Computed values

CaHfS3 (space group Cmcm) by rev-vdW-DF2 => computed VBM–CBM gap 0.4 eV
CsCuO (space group Cmcm) by PBE => magnetic moment per atom 0.0 μB per atom
PbNiPdF6 (space group Pc) by r²SCAN+U => magnetic moment per atom 0.0 μB per atom
selenium dioxide (space group P1) by r²SCAN+rVV10 => E_form -0.7 eV/atom [measured: SeO2 (tetragonal, P42/mbc): formation enthalpy = -225.4 kJ/mol (298.15 K)]
delafossite cuprous ferrite (space group R3̄m) by r²SCAN+U+rVV10 => volume 11 Å³ per atom [measured: volume = 11.41 Å³/atom (diffraction)]
HgMo₂F₆ (space group Fm3̄m) by r²SCAN+U => max. atomic moment 1.80 μB, μ0M 0.00 T, min(E_non-FM) − EFM -75 meV per magnetic atom
CH₂I₂ (space group Fmm2) by r²SCAN+D4 => mass per unit volume 3.95 g/cm^3, energy relative to competing phases 201 meV per atom
niobium pentachloride (space group P1̄) by r²SCAN+rVV10, harmonic => lowest optical phonon frequency ω_opt(Γ) in r2SCAN (< 0 if imaginary) 44 cm-1, r2SCAN wavenumber of the highest optical mode at Γ excluding the non-analytical term 416 cm-1, minimum r2SCAN phonon frequency at cell-doubling zone-boundary points (negative if imaginary) 26 cm-1, wavenumber of the largest imaginary mode at the r²SCAN level (written as negative, 0 if absent) 0 cm-1, maximum phonon energy ħω_max (r²SCAN) 440 cm-1, mode-averaged phonon frequency ω_avg from the r2SCAN meta-GGA 187 cm-1
EuAuIn₄ (space group Cmcm) by r2SCAN => compression modulus 57 GPa
SmCuTh₂N₄ (space group P3̄m1) by r2SCAN => mass per unit volume 8.78 g/cm^3, energy relative to competing phases 79 meV per atom
Rb3TiCl2F4 (space group P4/mmm) by r2SCAN => magnetic moment per atom 0.0 μB per atom
NiMnF4 (space group P2) by r²SCAN+U => volume 12 Å³ per atom
Cu₂FeGeS₄ (space group I4̄2m) by PBE => max. atomic moment 2.97 μB, μ0M 0.00 T, min(E_non-FM) − EFM -30 meV per magnetic atom [measured: ordered moment = 3.5 μB (for Fe, give or take 0.3, at 4.2 K, by neutron diffraction, on a powder)]
TiMnCo₂C (space group P4/mmm) by r2SCAN => mass per unit volume 6.75 g/cm^3, cohesion energy 5.27 eV/atom, DOS at the Fermi level 0.58 per eV per atom
gallium tantalate (space group Cmmm) by mBJ => computed difference between the lowest direct gap and the fundamental band gap in mBJ 0.00 eV
BaLuF₅ (space group P4/mmm) by DD-r²SCANH with spin-orbit coupling => offset of the lowest direct gap above the band gap computed with DD-r²SCANH 0.16 eV